Computed values

Calculations on Ba₂AuO₂Cl (R3̄m, No. 166) with LDA+U yield an electron effective mass of 0.66 m_0. With PET-OMat-S (machine-learned potential), we obtain for ordered ZnGe₀.₅Si₀.₅As₂ (I4̄2m, No. 121) a C44 of 53.01 GPa, a Hill-averaged Poisson ratio of 0.243, an isotropic aggregate VP of 4.852 km s⁻¹, a polycrystalline transverse sound velocity of 2.827 km s⁻¹ and a Debye temperature from elastic wave velocities of 328.8 K. With HSE06, we obtain for K2CuAuO4 (Amm2) a softest optical mode frequency at q = 0 (negative if unstable) of 82.49 cm-1. With HSE06+BSE, we obtain for BiSb₃O₈ (C2, No. 5) a binding energy of the lowest zero-momentum exciton of 0.419 eV and a n at 589 nm including e–h interaction of 2.308. With r2SCAN, we obtain for Hf₂NiSn₃ (R3̄m, No. 166) a formation energy from the elements of -0.1 eV per atom. Calculations on α-Al₄SiC₄ (+1.5% [112̄0] uniaxial strain) with AM05 yield a calculated energy gap of 0.8 eV. Experiment gives unstrained Al4SiC4 (hexagonal, P63mc) a band gap of 2.4 eV (single crystal, UV-Vis-NIR transmittance). Calculations on CoB (Pnma, No. 62) ([001]–[010] shear strain: +4.5%) with HSE06 (remark: without LO-TO splitting) yield a highest phonon wavenumber at q = 0 (without LO–TO splitting) of 746 cm-1. With rev-vdW-DF2, we obtain for Ti₃S₄Se₂ (P3m1, No. 156) (using the Ge₃S₄Se₂ cell parameters) a calculated energy gap of 0.0 eV.